First-principles data

formula; symmetry; system; functional; remark; computed band gap [eV]; experiment
LiCaMgSiN3; C2/m; -; DD-r²SCANH; -; 4.97; LiCaMgSiN3 (C2/m): band gap 4.6 eV (powder, doped, UV/vis reflectance edge)
ZrCoGa2; Cmcm; (0 1 0) slab, 9.4 Å thin film; PBEsol; -; 0.00; -
RbTiSe2; C2/c; (0 0 1) slab, 8.3 Å thin film; GAM; -; 0.25; -
SrZnAsF; -; (100) film, about 8 Å thick; vdW-DF2; -; 0.77; -
Ba4AgIn; P4/mmm; (1 0 1) slab, 15.9 Å thin film; HSE06; -; 0.00; -
Mn2ZnC; -; film, in (11-20) orientation,, about 8 Å thick, orientation given in the ordered crystal's axes, with copper in place of the outermost manganese; HSE06; -; 0.00; -
NaCdAs; Pnma; (0 1 0) slab, 8.9 Å thin film; PBEsol+D3(BJ); doubtful: the gap is so narrow that the bands may be crossed or inverted; 0.12; -
Co2MoSi3; R3m; (11-20) surface, 5.7 Å film; HSEsol; -; 0.28; -
Fr4OCl2; I4/mmm; (1 0 0) slab, 8.7 Å thin film; HISS; -; 1.50; -
Sr3Au4Cu2; C2/m; (1 1 0) slab, 8.3 Å thin film; HSE06; -; 0.00; -
ScAgGa; -; film, in (100) orientation,, film thickness ca. 9 Å, Miller–Bravais indices {11-20} in the hexagonal parent, Mg substitution at the outermost Ag positions; HSE06; -; 0.00; -
LiBaInCl6; P312; -; HSE06; -; 5.17; -
NaO4I; C2/c; (0 0 1) slab, 5.9 Å thin film; r²SCAN; -; 3.13; -
ordered LaNiAs0.5P0.5; P-6m2; (11-20) slab, 6.1 Å thin film; PBEsol; doubtful: the gap is so narrow that the bands may be crossed or inverted; 0.12; -
Pd7Ag2; P-31m; (11-20) slab, 9.6 Å thin film; HSE06; -; 0.00; -
Ca2Y2Au3; R-3m; (10-11) surface, 8.5 Å film; r²SCAN; -; 0.00; -
Ta2VSi2; P4/mbm; (1 0 0) slab, 9.7 Å thin film; N12; -; 0.00; -
LaPtPdAl2; P4/nmm; -; HSE06; -; 0.00; -
Cs2RhF6; P-3m1; -; PBEsol+DMFT; -; 0.48; -
Ba2CrO3F; P4/nmm; (1 0 0) slab, 3.9 Å thin film; PBEsol; -; 0.37; -
Mn2Fe; C2/m; -; r²SCAN; -; 0.00; -
ordered LiBa0.5Sr0.5Sb; P-3m1; -; HISS; -; 1.38; -
ScBi3S6; P21/m; (0 1 0) slab, 7.7 Å thin film; HSE06; -; 1.91; -
Ir2PtNiAl4; P4mm; -; PBEsol; -; 0.00; -
chalcopyrite CdSiSb2; -; -; r²SCAN; -; 0.57; -
Sc6TeO12; R-3; -; HSE06; -; 5.57; -
SrAuZnSi2; I-4m2; -; r²SCAN+SOC; -; 0.00; -
Au2Ag7Ga2; C2/m; (110) surface, 13.9 Å film; r²SCAN; -; 0.00; -
NiGeO3; R-3; (0001) surface, 4.5 Å film; vdW-DF-cx; -; 0.72; -
Mn5BeTe6; Cm; -; HSE06; not the ground state; 1.65; -
Hf2Ni2AlSb; I-42d; -; HSE06; -; 0.65; -
TaCrGe; P-62m; (10-10) slab, 5.8 Å thin film; HSE06; -; 0.00; -